First-principles data

[PBEsol] LaZnAl₂Ge in I4mm: V/N = 19.5 Å^3/atom
[r²SCAN] Sc2Os3Co in R-3m: V/N = 15.8 Å^3/atom
[HSE06] ordered Ba₀.₅Ca₀.₅Mg₂Sb₂ in Cmme, superlattice period 2 + 2: V/N = 29.4 Å^3/atom
[PET-OMat-S (machine-learned potential)] InGa3N2As2 in P-4m2: V/N = 18.1 Å^3/atom
[r²SCAN] Nb₂CrIr in P4/mmm: V/N = 15.4 Å^3/atom
[BLYP] InBiSe2 in R-3m: V/N = 32.9 Å^3/atom
[r²SCAN] Ti2Fe4AlGa in Pmma, 2 + 2 superlattice (remark: doubtful): V/N = 12.6 Å^3/atom
[PBEsol] Y₁₀BC in P2/m, superlattice period 1 + 1: V/N = 27.3 Å^3/atom
[MACE-MPA-0 (machine-learned potential)] PtAuAg₂ in P3̄m1, superlattice period 3 + 3: V/N = 17.1 Å^3/atom
[vdW-DF-C09] Cu₆InSn in P4/nmm, superlattice period 2 + 2: V/N = 13.9 Å^3/atom
[HSE06] MgNbCo₂ in Fm3̄m (remark: doubtful): V/N = 14.9 Å^3/atom
[PBEsol] ZrMnGeC in P6̄m2: V/N = 13.2 Å^3/atom
[r²SCAN] U₂SbAsSe₂ in P2₁/m, superlattice period 2 + 2: V/N = 24.7 Å^3/atom
[PBEsol] ZrPtCuIn in P4₂/mmc: V/N = 17.0 Å^3/atom
[PBEsol] SrNiRuGe₂ in I4̄m2: V/N = 17.9 Å^3/atom
[HSE06] PtAlIn in P4/mmm, superlattice period 2 + 2: V/N = 19.5 Å^3/atom
[MACE-MPA-0 (machine-learned potential)] Zr₂PtCo₃Si₄ in P4̄m2: V/N = 14.2 Å^3/atom
[PET-OMat-S (machine-learned potential)] MoFePt2 in P4/mmm: V/N = 14.7 Å^3/atom
[GFN1-xTB (tight binding)] AgCu₂I₄ in P4̄2m: V/N = 33.2 Å^3/atom
[r²SCAN] marcasite-type ruthenium dinitride: V/N = 9.0 Å^3/atom
[r²SCAN] ordered NbMo₂.₅W₂.₅ in P2/m, superlattice period 1 + 1: V/N = 16.1 Å^3/atom
[r²SCAN] Ti2SeS in P-3m1, 4 + 4 superlattice: V/N = 16.0 Å^3/atom
[HSE06] KTiO₃ in C2/m: V/N = 12.3 Å^3/atom
[PET-MAD-S 1.6 (machine-learned potential)] TiRu in P4/nmm: V/N = 14.9 Å^3/atom; vs lab value: TiRu (Pm-3m): volume = 14.47 Å³/atom (diffraction)